Computed values

Compound & Symmetry & System & Method & Remark & Result & experiment \\
\hline
Pd2Ni2GeSi3 & Pm & -0.5% biaxial strain in the (001) plane & MACE-MPA-0 (machine-learned potential) & - & strain energy per atom 0.431 meV atom⁻¹; average in-plane stress (σ$_{xx}$ + σ$_{yy}$)/2 (tensile > 0) -1.015 GPa & - \\
LuAlO3 & R3m & - & DFT-PBE & - & E$_f$ -3.19 eV atom⁻¹ & - \\
rhombohedral InAlPAs & R3m & +2% biaxial strain in (0001), no Poisson relaxation & DFT-PBEsol & - & strain energy per atom 9.386 meV atom⁻¹; average in-plane stress (σ$_{xx}$ + σ$_{yy}$)/2 (tensile > 0) 3.016 GPa & - \\
orthorhombic TaMoGeSi$_3$ & Amm2 & - & RPBE & - & electronic DOS in a window of about ±0.2 eV centered on the Fermi energy 0.267 states/eV per atom & - \\
hexagonal Hf$_3$Al$_3$C$_5$ & P6$_3$/mmc & - & PET-OMat-S (machine-learned potential) & - & E$_f$ -0.64 eV atom⁻¹ & - \\
monoclinic Ti$_3$VO$_8$ & C2/m & (100) biaxial strain, ε = -0.75% & DFT-PBEsol & - & a-axis length 9.247 angstrom; length of lattice vector b 5.783 angstrom; lattice parameter c 4.543 angstrom; density ρ 4.409 g/cm3; avg. NN distance r$_{NN}$ 1.917 angstrom; shortest Ti–neighbor distance in the first coordination shell 1.924 angstrom & - \\
cubic yttrium monoxide (YO) & F$\bar{4}$3m & +2% biaxial strain in (110), no Poisson relaxation & optB88-vdW & - & electronic DOS in a window of about ±0.2 eV centered on the Fermi energy 0.806 states/eV per atom; average Fermi velocity 3.744 10⁵ m/s & - \\
monoclinic Mn$_2$IrCu & C2/m & cell parameters taken from Mn$_2$IrPd & DFT-PBE & doubtful: the average over energy may be far from the value at the Fermi level itself, and can even change the other way & electronic DOS in a window of about ±0.4 eV centered on the Fermi energy 0.974 states/eV per atom & - \\
tetragonal zirconium silicon telluride (ZrSiTe) & P4/nmm & uniaxial [110] strain of -1% & PET-OMAD-S+D3(BJ) (machine-learned potential) & - & mean atomic volume 19.5 Å^3/atom & unstrained ZrSiTe (P4/nmm): volume 21.66 Å³/atom (295 K, diffraction) \\
SnPtS4 & - & sheet, +1% biaxial strain in its plane & DFT-PBE & - & E$_{vac}$ − E$_{VBM}$ 6.17 eV & - \\
chalcopyrite copper gallium diselenide & I$\bar{4}$2d & uniaxial [001] strain of -0.5% & DFT-PBEsol & - & mean atomic volume 21.4 Å^3/atom & unstrained CuGaSe2 (I-42d): volume 21.76 Å³/atom (293 K, diffraction) \\
MoW2GeSi5 & Cm & - & DFT-PBEsol & - & electronic DOS in a window of about ±0.2 eV centered on the Fermi energy 0.100 states/eV per atom & - \\
trigonal TiHfS$_4$ & P$\bar{3}$m1 & - & PBE+D3(BJ) & - & density ρ 4.944 g/cm3; avg. NN distance r$_{NN}$ 2.477 angstrom; a-axis length 3.491 angstrom; lattice parameter c 11.28 angstrom; Hf-site bond length averaged over the 6 nearest neighbours 2.514 angstrom & - \\
trigonal Mg$_2$ZnO$_3$ & P$\bar{3}$m1 & (0001) biaxial strain, ε = -2% & DFT (LDA) & - & out-of-plane strain normal to (0001) 1.133 % & - \\
monoclinic Ga$_5$AlP$_6$ & Cm & +1.5% [001]/[010] shear strain & HSE06@PBE & - & calculated bandgap energy 2.23 eV & - \\
rhombohedral CuGaSTe & R3m & uniaxial [0001] strain of -2% & PET-MAD-S 1.6 (machine-learned potential) & - & strain energy per atom 2.586 meV atom⁻¹; σ (uniaxial, tension positive) -1.824 GPa & - \\